Computed values

Calculations on Ga2Al4P5As (P3m1) with r2SCAN+D3(BJ) yield a mh* (harmonic average over directions) of 0.373 m_0. Calculations on 4H-silver (P63/mmc) (+1.2% uniaxial strain along [11-20]) with GFN1-xTB (tight binding) yield a V/N of 19.0 Å3/atom. Measurements on unstrained Ag (P63/mmc) find a volume of 18.04 Å³/atom (diffraction).